Calculated properties

With PET-OMAD-S (machine-learned potential), we obtain for Pb2ZnSTe2 (space group #164) an average volume per atom of 27.0 Å³/atom.
With PET-OMAD-S (machine-learned potential), we obtain for Al2ScInN4 (space group #99) an average volume per atom of 10.3 Å³/atom.
Calculations on fcc Ir with PET-MAD-S 1.6 (machine-learned potential) yield an average volume per atom of 14.3 Å³/atom. Experimentally, Ir (Fm-3m) has a volume of 14.15 Å³/atom (diffraction).
Calculations on β1-NiZn (space group #123) with DFT (PBE) yield an average volume per atom of 12.0 Å³/atom. As measured, it has a volume of 12.19 Å³/atom (diffraction).
Calculations on HfRu3 (space group #221) with DFT (LDA) yield an average volume per atom of 14.5 Å³/atom.
Calculations on gray tin (Sn) with DFT (PBEsol) yield an average volume per atom of 35.0 Å³/atom. When it is measured, the volume is 34.19 Å³/atom (diffraction).
Calculations on B32 LiGa (ε_biax = -1% in the (001) plane) with MACE-MPA-0 (machine-learned potential) yield an average volume per atom of 15.1 Å³/atom. In experiments on unstrained LiGa (Fd-3m), the volume is 14.67 Å³/atom (diffraction).
With PET-OMat-S (machine-learned potential), we obtain for zinc-blende CdSe (space group F-43m) (at 4.5 GPa) an average volume per atom of 27.5 Å³/atom. In the lab, CdSe (P63mc) at ambient pressure shows a volume of 28.05 Å³/atom (diffraction).